First-principles data

DFT (PBEsol) gives Ta3Ti2C5 in C2/m a ΔE$_{f}$ of -0.84 eV atom⁻¹. DFT (r2SCAN) predicts that FePt$_{3}$ in P4/mmm (remark: doubtful: it includes the strain energy of another functional's geometry) has a ΔE$_{f}$ of -0.30 eV atom⁻¹. As measured, FePt3 (Pm-3m) has a formation enthalpy of -82.78 kJ/mol (high-temperature direct synthesis calorimetry). DFT (r2SCAN) predicts that ordered SnHf$_{0.5}$Ti$_{0.5}$O$_{3}$ in Amm2 has a ΔE$_{f}$ of -2.62 eV atom⁻¹. DFT (r2SCAN) gives O$_{2}$V in I4/m a ΔE$_{f}$ of -2.57 eV atom⁻¹. Experimentally, O2V (P21/c) has a formation enthalpy of -713.8 kJ/mol, or -2.466 eV/atom (298 K, Kubaschewski thermochemical tables). DFT (r2SCAN) predicts that Ta2MoRu3Si3 in Amm2 has a ΔE$_{f}$ of -0.58 eV atom⁻¹. DFT-LDA predicts that TaPBr in P-3m1 has a ΔE$_{f}$ of -0.65 eV atom⁻¹. DFT (PBEsol) predicts that ScPb2TaO6 in Amm2 (remark: doubtful: it includes the strain energy of another functional's geometry) has a ΔE$_{f}$ of -2.39 eV atom⁻¹. PBE+D4 gives Ag$_{2}$CaCl$_{2}$H$_{2}$ in P4/mmm a ΔE$_{f}$ of -0.38 eV atom⁻¹. PET-MAD-S 1.6+D3(BJ) (machine-learned potential) gives Be2LuN2Cl in P-6m2 a ΔE$_{f}$ of -1.29 eV atom⁻¹. SCAN gives YGaAl2O6 in Cm (remark: doubtful: it includes the strain energy of another functional's geometry) a ΔE$_{f}$ of -3.10 eV atom⁻¹. PET-OMat-S (machine-learned potential) gives ZrTi2N3 in P-3m1 (P-3m1 order with 17% unlike pairs) a ΔE$_{f}$ of -1.75 eV atom⁻¹. DFT (PBE) predicts that AgCa$_{4}$CdLi$_{2}$ in R$\bar{3}$m has a ΔE$_{f}$ of -0.19 eV atom⁻¹.